We ran r2SCAN on the rhombohedral Pb4SnSe5(11-20) surface (#166) (6.6 Å thick) and found that its ionisation energy is 4.1 eV.
When a 2D sheet of hexagonal gallium monoselenide (GaSe) (#187) (2 monolayers) is calculated with PBE+D3(BJ), the ionisation energy is 5.4 eV. As measured, GaSe (P-6m2) has an ionisation energy of 5.4 eV (ultraviolet photoemission in ultrahigh vacuum).
We ran PBE+D4 on a 2D sheet of monoclinic BiSbTe3 (#11) (2 monolayers) and found that its ionisation energy is 4.8 eV.
We ran PBEsol+D3 on a 2D sheet of Janus SnSSe (#156) (1-layer) (remark: doubtful) and found that its ionisation energy is 6.6 eV.
When a sheet of 1T-HfSe2 (P-3m1) (3 layers) is calculated with PBE+D3(BJ), the ionisation energy is 5.4 eV.
When the (100) surface of GeSiN2O (P21) (19.3 Å film) is calculated with PBE, the ionisation energy is 6.8 eV.
We ran PBE on a sheet of WMoSe4 (Pmmn) (1 layer) and found that its ionisation energy is 5.2 eV.
When the tetragonal hafnium(IV) oxide(100) surface (14.1 Å thick) is calculated with PBE, the ionisation energy is 5.8 eV.
We ran revPBE+D3(BJ) on the trigonal ordered CuGa0.5Al0.5O2(11-20) surface (#164) (7.4 Å thick) and found that its ionisation energy is 4.6 eV.
We ran PBE+D3(BJ) on the trigonal ordered Ga0.5Al0.5N(11-20) surface (#156) (7.9 Å thick) and found that its ionisation energy is 5.7 eV.
When the monoclinic yttrium orthoniobate(010) surface (10.9 Å thick) is calculated with PBEsol, the ionisation energy is 7.1 eV.
We ran HSE06@PBE on a 2D sheet of trigonal beryllium dichloride (BeCl2) (#164) (2 monolayers) and found that its ionisation energy is 8.5 eV.
We ran HSE06@PBE on a 2D sheet of monoclinic ordered BiSbS1.5Te1.5 (#8) (2 monolayers) (remark: doubtful) and found that its ionisation energy is 5.3 eV.
We ran LDA on the cuprite-type disilver oxide(111) surface (#224) (10.7 Å thick) and found that its ionisation energy is 5.3 eV.
We ran PBE on the orthorhombic ordered InP0.4As0.4Sb0.2(100) surface (#44) (4.4 Å thick) and found that its ionisation energy is 5.2 eV.
When I substituting for Se (site 1 of 3) in a sheet of Sb2Se3 (16.7% I) is calculated with r2SCAN (remark: doubtful), the ionisation energy is 4.7 eV.
When a neutral iodine vacancy defect in a sheet of magnesium diiodide (MgI2) (calculated in a cell of 36 atoms) is calculated with HSE06, the ionisation energy is 4.4 eV.
We ran HSE06 on a 2D sheet of Ga6Te3SeS2 (remark: doubtful) and found that its ionisation energy is 5.8 eV.
When the (010) surface of K4NaCl5 (Immm) (12.3 Å film) is calculated with PBEsol, the ionisation energy is 6.2 eV.
When a 2D sheet of alpha-germanium(II) selenide (3 monolayers) is calculated with PBE0@PBE, the ionisation energy is 5.2 eV. In the lab, GeSe (orthorhombic layered, Pnma) shows an ionisation energy of 5.48 eV (XPS).
We ran PBE+D3(BJ) on a 2D sheet of monoclinic SnPtSe4 (#10) (1-layer) and found that its ionisation energy is 5.4 eV.
When the (0001) surface of β-Si3N4 (P63/m) (4.4 Å film) is calculated with HSE06@PBE, the ionisation energy is 6.7 eV.
When a 2D sheet of tetradymite-type Sb2SeTe2 (#166) (2 monolayers) is calculated with HSE06, the ionisation energy is 4.9 eV.
We ran PBEsol on the (001) surface plane of tetragonal cadmium monoxide (CdO) (#136) (5.4 Å thick) and found that its ionisation energy is 5.5 eV.